Simulation summary

hybrid DFT (HSE06) gives Mg$_2$GeO$_4$ in I4/mmm, tetragonal a V/N of 10.2 A^3/atom. When Mg2GeO4 (Fd-3m) is measured, the volume is 10.01 Å³/atom (diffraction). DFT (r2SCAN) predicts that UReB$_3$ in P6$_3$/mmc, hexagonal (+2.4% biaxial strain in the (0001) plane) has a V/N of 11.7 A^3/atom. Experimentally, unstrained UReB3 (P63/mmc) has a volume of 11.40 Å³/atom (diffraction).